Simulation summary

Q: What does DFT (PBEsol) give for hexagonal La3CaAs3S (space group P-6m2, no. 187)?
A: The crystal density is 4.594 g cm⁻³, the mean nearest-neighbor separation is 2.883 Å, the a is 5.033 Å, the c is 11.76 Å and the ⟨d⟩ from the Ca site to its 3 NNs is 2.906 Å.

Q: What does PBE+D4 give for In2GaAlO6 (space group R3)?
A: The calculated Eg (direct) is 1.995 eV.

Q: What does DFT (PBE) give for orthorhombic Nb5TaN6 (space group Pmm2, no. 25) (-2% uniaxial strain along [100])?
A: The a is 2.894 Å, the b-axis length is 8.661 Å, the c is 5.150 Å, the crystal density is 9.384 g cm⁻³, the mean nearest-neighbor separation is 2.218 Å and the distance from tantalum to the closest atom in its first coordination shell is 2.215 Å.

Task: estimate the rev-vdW-DF2 result for 1T-PtSe2 (space group P-3m1) (+2% uniaxial strain along [0001]).
Answer: softest optical mode frequency at q = 0 (negative if unstable) 164.0 cm^-1

Task: estimate the PET-OMAD-S (machine-learned potential) result for orthorhombic CuAuSb (space group Pmm2, no. 25) (-1% biaxial strain in the (001) plane).
Answer: strain energy 0.546 meV per atom and average in-plane stress (tensile positive) -0.411 GPa

Task: estimate the DFT (PBEsol) result for trigonal SnGe (space group P3m1, no. 156).
Answer: a 4.310 Å, c 14.23 Å, crystal density 5.552 g cm⁻³ and mean nearest-neighbor separation 2.609 Å

Q: What does DFT (PBE) give for tetragonal Y2PN (space group P4/mmm, no. 123)?
A: The crystal density is 4.867 g cm⁻³, the mean nearest-neighbor separation is 2.663 Å, the a is 3.766 Å, the c is 5.359 Å and the ⟨d⟩ from the Y site to its 6 NNs is 2.669 Å.

Task: estimate the GFN1-xTB (tight binding) result for tetragonal SnSi2 (space group I-4m2, no. 119).
Answer: volume 25.1 A^3/atom

Q: What does PBE+D3(BJ) give for trigonal MoWSe3Te (space group P3m1, no. 156) (-2.25% uniaxial strain along [1-100])?
A: The average transverse strain is 0.406 %.

Task: estimate the DFT (PBE) result for B2 RuV (+2% biaxial strain in the (001) plane) (remark: without LO-TO splitting).
Answer: highest optical phonon frequency at Γ 81 cm^-1

Task: estimate the PBE0 result for Pb2SeTe (space group C2/m) (C2/m order).
Answer: calculated E_gap 1.33 eV
As measured, PbSe0.5Te0.5 (alloy, Fm-3m) has a band gap of 0.3 eV (300 K, optical gap).

Q: What does DFT (PBEsol) give for monoclinic Sn3Mg2O8 (space group C2/m, no. 12)?
A: The crystal density is 5.439 g cm⁻³, the mean nearest-neighbor separation is 2.043 Å, the a is 10.04 Å, the b-axis length is 6.140 Å, the c is 5.367 Å and the conventional-cell β is 100.6 °.

Q: What does DFT-LDA give for In2AlGaMg2O8 (space group Pm) (+3% uniaxial strain along [001], other dimensions held)?
A: The conduction-band effective mass is 0.24 mₑ.

Task: estimate the rigid-ion Morse (force field) result for monoclinic Zn2MgO3 (space group Cm, no. 8) (+3.6% biaxial strain in the (100) plane).
Answer: volume 12.1 A^3/atom

Task: estimate the PBE+D3(BJ) result for trigonal Sn2SSe3 (space group P3m1, no. 156) (on the lattice of Mo2SSe3).
Answer: DOS near EF (about ±0.2 eV) 0.501 states/eV per atom

Q: What does DFT (PBE) give for PtPdNi2Si4 (space group Pm) (-1% biaxial strain in the (001) plane)?
A: The DOS near EF (about ±0.2 eV) is 0.314 states/eV per atom, the strain energy is 2.199 meV per atom and the average in-plane stress (tensile positive) is -2.519 GPa.